Simulation summary

| Compound | Symmetry | Case | Method | Remark | Calculated smallest valence-to-conduction band gap at the same k-point [eV] | observed |
|---|---|---|---|---|---|---|
| Mo4S5Te3 | Pm | +3% uniaxial strain along [010], other dimensions held | HSE06@PBE | - | 1.515 | - |
| LiAlSn2O6 (lithium aluminum tin oxide) | R3 | (0001) plane strained biaxially by +2.4%, remaining dimensions unchanged | r²SCAN | - | 2.934 | - |
| rock salt indium nitride | - | - | LDA | doubtful: the gap is so narrow that the bands may be crossed or inverted | 0.891 | InN (P63mc): band gap 0.7 eV (photoluminescence) |
| Cd2ZnS3 (cadmium zinc sulfide) | P3m1 | - | MS2 | - | 1.472 | - |
| MgAl2ZrO6 (magnesium aluminum zirconium oxide) | R32 | at a pressure of 3 GPa | HSE06@PBE | - | 5.651 | - |
| PbCdS2 (lead cadmium sulfide) | P3m1 | at a pressure of 1 GPa | GLLB-SC | - | 3.087 | - |
| BaPbSn2O6 (barium lead tin oxide) | Amm2 | -1% equibiaxial strain in (001) | GGA-PBEsol | - | 1.853 | - |
| niobium pentafluoride | I4/m | - | optB88-vdW | - | 4.607 | - |
| CH | P-3m1 | - | HSE06@PBE | - | 4.858 | - |
| silica | I41/amd | - | B3LYP | - | 9.030 | SiO2 (P42/mnm): optical gap 8.75 eV (single crystal, 290 K, optical absorption threshold) |
| In2AlGaN4 (indium aluminum gallium nitride) | P3m1 | - | r2SCAN+rVV10 | - | 0.983 | - |
| BaBiO2Br | I4mm | -2% uniaxial strain along [110] | GGA-PBEsol | - | 2.193 | - |